1. orthorhombic AgAl₄CuIr₂ in C222: DFT (PBEsol) bulk modulus 185 GPa
2. cubic Be₃MgSe₄ in P4̄3m: DFT (PBEsol) bulk modulus 69 GPa
3. Cd2Hg2SeTe3 in P3m1: Stillinger-Weber (force field) bulk modulus 45 GPa
4. cubic AlCLi in F4̄3m: PET-OMat-S+D3(BJ) (machine-learned potential) bulk modulus 141 GPa
5. tetragonal Ga₂IrRu in P4/mmm: PET-OMAD-S (machine-learned potential) bulk modulus 215 GPa
6. tetragonal Cu₃Fe in P4/mmm: DFT (r2SCAN) bulk modulus 155 GPa
7. orthorhombic AgCa₆Pt in Amm2: hybrid DFT (HSE06) bulk modulus 24 GPa
8. monoclinic GeIn₂S₄Sn in P2/m: DFT (PBEsol) bulk modulus 66 GPa
9. monoclinic Li₂MgTe₄Th in P2/m: hybrid DFT (HSE06) bulk modulus 33 GPa
10. monoclinic ordered Zr₀.₂₅Ti₀.₇₅Se₂ in Cm: GFN1-xTB (tight binding) bulk modulus 61 GPa
11. orthorhombic CdS₂SeTeZn₃ in Amm2: DFT (PBEsol) bulk modulus 62 GPa
12. hexagonal AlC₂Hf₄Zn in P6̄m2: SevenNet-0 (machine-learned potential) bulk modulus 124 GPa
13. hexagonal BNi₂ in P6₃/mmc: hybrid DFT (HSE06) bulk modulus 206 GPa [measured: BNi2 (I4/mcm): bulk modulus 236.8 GPa (powder, high-pressure X-ray diffraction)]
14. tetragonal Pt₈Ta in I4/mmm: DFT (PBEsol) bulk modulus 287 GPa
15. La5NaS8 in I-4: PET-OMat-S+D3(BJ) (machine-learned potential) bulk modulus 70 GPa
16. Ge4SSe2Te in Cmmm: SevenNet-0 (machine-learned potential) bulk modulus 61 GPa
17. tetragonal AuNPtSr₂ in P4/mmm: PET-OMat-S (machine-learned potential) bulk modulus 66 GPa
18. rhombohedral IrLa₂Te in R3̄m: hybrid DFT (HSE06) bulk modulus 67 GPa
19. tetragonal CrNi₄ in I4/m: PET-OMat-S (machine-learned potential) bulk modulus 207 GPa
20. MnNiPdS6 in P312: rVV10 (remark: not the ground state; doubtful: it relaxed to a cell whose proportions differ from the given one's by over 8%) bulk modulus 52 GPa
21. monoclinic Cd₂GaNaSSe₃ in Cm: DFT (PBEsol) bulk modulus 43 GPa
22. rhombohedral SbSeY₂ in R3̄m: DFT (r2SCAN) bulk modulus 71 GPa
23. V5Ga in Cmmm: DFT (PBEsol) bulk modulus 185 GPa
24. tetragonal CsKMg₄P₄Rb₂ in I4mm: DFT (PBEsol) bulk modulus 27 GPa